DFT results

- 12R-Ba4O12Ru3Zr, (02-21)-oriented surface: r²SCAN (remark: may be polar) surface formation energy 1.20 J m⁻²
- cadmium metagermanate (CdGeO3) [C2/c]: r²SCAN+rVV10 B0 116 GPa
- Pd2Tl [Pnma]: r²SCAN net magnetization 0.00 Bohr magnetons per atom
- GeNi3S [Pmc2_1]: GGA-PBEsol average volume per atom 13.2 Å³/atom
- AlTa8 [R-3]: r²SCAN+D4 crystallographic density Dx 15.32 g/cm3, decomposition energy (negative if stable) 79 meV atom⁻¹, electronic DOS g(EF) 1.23 per eV per atom
- BiMnO3 [Pnma]: r²SCAN+U largest local moment 3.41 Bohr magnetons, volume magnetization μ0M 0.77 T, FM stabilisation energy against the most favourable competing order 22 meV per magnetic atom [lab value: BiMnO3 (monoclinic perovskite, C2): ordered moment = 3.2 μB (for Mn, 20 K, neutron powder diffraction); BiMnO3 (phase not stated): saturation moment per atom = 0.72 μB (polycrystal, bulk)]
- GaO6Y3 [R-3]: HSE calculated energy gap 5.84 eV [lab value: GaO6Y3 (Cmc21): band gap = 5.49 eV (powder, UV-visible absorption)]
- Bi2CaLa2 [I4/mmm]: r²SCAN net magnetization 0.00 Bohr magnetons per atom